Simulation summary

formula & case & functional & remark & highest-frequency Γ mode without LO–TO splitting [cm⁻¹] & measured \\
\hline
rhombohedral KNbO$_{3}$ & +1.5% uniaxial strain along [1-100] & GGA-PBEsol & without LO-TO splitting & 584 & unstrained KNbO3 (R3m): highest zone-centre phonon 600 cm⁻¹ (A1(TO) frequency) \\